## c-zirconium(IV) nitride (space group I-43d), biaxially strained by -1% in the (001) plane
DFT (PBEsol) results
volume: 10.6 Å³ per atom
experiment: unstrained Zr3N4 (I-43d): volume 10.94 Å³/atom (diffraction)

## Sc2MoB6 (space group P6/mmm)
DFT (PBEsol) results
volume: 9.1 Å³ per atom

## zinc tin antimonide (ZnSnSb2) (space group I-42d)
r2SCAN meta-GGA results
volume: 31.6 Å³ per atom

## CaS3 (space group Aea2)
r2SCAN+D3(BJ)-ATM results
volume: 21.9 Å³ per atom

## Sn4S5 (space group I4/m), biaxially strained by +1.2% in the (110) plane
r2SCAN+D3(BJ) results
volume: 24.4 Å³ per atom

## Cd2HgZn3Se6 (space group P3m1)
Stillinger-Weber (force field) results
volume: 25.1 Å³ per atom

## InAl2As2P (space group Cm)
GFN1-xTB (tight binding) results
volume: 23.0 Å³ per atom

## titanium orthosilicate (TiSiO4) (space group Pnc2)
DFT (PBEsol) results
volume: 8.9 Å³ per atom